Task: estimate the r2SCAN+rVV10 result for BiSbSe2Br2 (P3m1).
Answer: E_form -0.5 eV atom⁻¹

Q: What does r²SCAN give for Ga2SnS5 (gallium tin sulfide) (Imm2)?
A: The E_form is -0.7 eV atom⁻¹.

Task: estimate the r²SCAN result for LaBiAl2O6 (lanthanum bismuth aluminum oxide) (R3).
Answer: E_form -2.9 eV atom⁻¹

Task: estimate the r²SCAN result for LiCaFeAs2 (lithium calcium iron arsenide) (Cmc2_1).
Answer: E_form -0.8 eV atom⁻¹

Q: What does r²SCAN give for C15 Laves phase BaPd2?
A: The E_form is -0.6 eV atom⁻¹.

Task: estimate the optB86b-vdW result for Sn3TaS2 (R3m).
Answer: E_form -0.6 eV atom⁻¹

Task: estimate the r²SCAN result for HfGeTe (P4/nmm).
Answer: E_form -0.8 eV atom⁻¹

Task: estimate the r²SCAN result for Ti3Se2S4 (C2/m).
Answer: E_form -1.4 eV atom⁻¹

Task: estimate the r2SCAN+rVV10 result for LiMgCl3 (lithium magnesium chloride) (C2/m).
Answer: E_form -2.2 eV atom⁻¹

Q: What does r²SCAN give for K2BeSiS4 (C2)?
A: The E_form is -1.3 eV atom⁻¹.

Task: estimate the r2SCAN+rVV10 result for HfSb2S5 (C2/m).
Answer: E_form -0.9 eV atom⁻¹

Q: What does r2SCAN+rVV10 give for SmOBr (P4/nmm)?
A: The E_form is -3.3 eV atom⁻¹.
In the lab, it shows a formation enthalpy of -941.3 kJ/mol (with estimated heat capacities, at 298 K, by Knudsen effusion).